GdGaAl₂O₆ [Cm, No. 8] by GGA-PBEsol → mean distance between the gadolinium site and the 6 closest atoms 2.258 Å
RbAu₃Se₂ [P3̄m1, No. 164] by GGA-PBEsol (remark: doubtful) → unit cell dimension c 5.337 Å [measured: a = 6.112, c = 5.224 Å (diffraction)]
Ge2BiSb3Te8 [Pm], -1% biaxial strain in the (001) plane by PBE0@PBE (remark: doubtful: the step to a band edge, which was taken from another method's bands, may not hold here) → computed E_g 0.98 eV
In₂GeHfO₇ [Cm, No. 8] by GGA-PBE (remark: doubtful) → a 6.744 Å
sodium bismuth titanate [P4mm, No. 99] by GW (G₀W₀@PBE) → computed E_g 3.99 eV [measured: NaBiTi2O6 (alloy, R3c): band gap = 3.26 eV (diffuse reflectance)]
SnBiSbTe₄, free-standing 2D crystal, -1% biaxial strain in its plane by GGA-PBEsol → ionization energy 4.84 eV
SnTiS2Se2 [P2/m] by r2SCAN+rVV10 → atomic volume 23.0 Å³/atom
KLaZr₂O₆ [Pmma, No. 51], +0.75% biaxial strain in the (001) plane by GGA-PBE → atomic volume 14.4 Å³/atom
zinc telluride [P6₄22, No. 181] by GW (G₀W₀@PBE) → computed E_g 0.85 eV [measured: ZnTe (cubic, F-43m): band gap = 2.26 eV (300 K)]
beta-gallium selenide [P6₃/mmc, No. 194] by r2SCAN+D3(BJ)-ATM → atomic volume 24.8 Å³/atom [measured: volume = 24.13 Å³/atom (diffraction)]
Fe₃SSe₂ [P6̄m2, No. 187] by DFT-LDA → near-Fermi-level density of states (DOS, window half-width ≈ 0.4 eV) 1.188 states/eV per atom, spin polarization around the Fermi energy -44.92 %, highest spin moment of any atom 2.644 μB
Y₃Ni₆Si₂ [Im3̄m, No. 229], +2.4% uniaxial strain along [111] by SevenNet-0 (machine-learned potential) → atomic volume 15.6 Å³/atom